| compound | symmetry | system | method | remark | result | experiment |
|---|---|---|---|---|---|---|
| InAlS2 | Cc | on the lattice of InAlSe2 | HSE | - | computed lowest direct band-gap energy E_dir 2.277 eV | - |
| NbAgO3 | P4mm | - | SCAN | - | computed lowest direct band-gap energy E_dir 1.952 eV | NbAgO3 (Pbcm): band gap = 2.8 eV (polycrystal, UV-vis absorption) |
| NbLu2KO6 | R3 | - | HSE | - | computed lowest direct band-gap energy E_dir 5.222 eV | - |
| SnMgBr6 | R-3 | -3% isotropic strain within the (0001) plane | evGW@r²SCAN | - | computed lowest direct band-gap energy E_dir 3.523 eV | - |
| Sn3Ba2O8 | C2/m | +0.75% isotropic strain within the (001) plane | HSE | - | computed lowest direct band-gap energy E_dir 4.389 eV; E(ε) − E(0) 0.749 meV atom⁻¹; direction-averaged in-plane stress σip (positive for tension) 0.986 GPa | - |
| TlSbF6 | C2/m | (001)-plane biaxial strain: +1%, cell clamped out of plane | HSE | - | computed lowest direct band-gap energy E_dir 5.584 eV | - |
| AlIn2N3 | P-3m1 | +2.4% isotropic strain within the (0001) plane | HSE | - | computed lowest direct band-gap energy E_dir 2.074 eV | - |
| 3R-MoS2 | - | [1-100], [0001] shear strain component = +1.2% | RS-DDH | - | computed lowest direct band-gap energy E_dir 2.218 eV | - |
| BeCdSe2 | Pmc21 | - | HSE | - | computed lowest direct band-gap energy E_dir 2.501 eV; mh* (harmonic average over directions) 0.431 m_e | - |
| Ag4NaCl5 | I4/mmm | - | DSH+SOC | - | computed lowest direct band-gap energy E_dir 5.319 eV | - |
| AgAlO2 | P63/mmc | +1% uniaxial strain along [0001] | GGA-PBEsol | - | computed lowest direct band-gap energy E_dir 2.465 eV | - |
| HgPbSTe | Cm | - | LDA | doubtful: the gap is so narrow that the bands may be crossed or inverted | computed lowest direct band-gap energy E_dir 0.679 eV | - |
| AgMgCsSe2 | Cmme | lattice fixed to that of CsMgAgS2 | HSE | - | computed lowest direct band-gap energy E_dir 3.053 eV | - |
| Ca2GeO4 | Fddd | lattice fixed to that of Sr2GeO4 | HSE | - | computed lowest direct band-gap energy E_dir 4.922 eV | - |
| r-BN | R3m | uniaxially strained by +3% along [11-20] | LDA (VWN) | - | computed lowest direct band-gap energy E_dir 4.443 eV | BN (hexagonal (layered), P63/mmc): smallest direct gap = 6.42 eV (film, 300 K, photocurrent excitation spectroscopy) |
| Rb2K2CdBi2 | R-3m | - | GGA-PBEsol | - | computed lowest direct band-gap energy E_dir 0.482 eV | - |
| Tl4Sr2BaO9 | R32 | - | revM06 | - | computed lowest direct band-gap energy E_dir 2.830 eV | - |
| LuScV2O8 | I-4m2 | - | TASK | - | computed lowest direct band-gap energy E_dir 3.706 eV | - |
| AuCs2As | Cmcm | - | AK13 | - | computed lowest direct band-gap energy E_dir 1.977 eV | - |
| BiBa4Te2Br | I4/mmm | - | GGA-PBEsol | - | computed lowest direct band-gap energy E_dir 0.395 eV | - |
| MgO | - | uniaxially strained by +2.25% along [111] | r²SCAN | - | computed lowest direct band-gap energy E_dir 5.483 eV | unstrained MgO (rocksalt, Fm-3m): band gap = 7.67 eV (direct) |
| AlIn2Sb3 | Cmc2_1 | - | r²SCAN+rVV10+SOC | - | computed lowest direct band-gap energy E_dir 0.458 eV | - |
| AlGaAsSb | Pmm2 | - | AM05 | - | computed lowest direct band-gap energy E_dir 0.389 eV | - |
| AuRb2CsF4 | Imm2 | - | PBE0 | - | computed lowest direct band-gap energy E_dir 3.517 eV | - |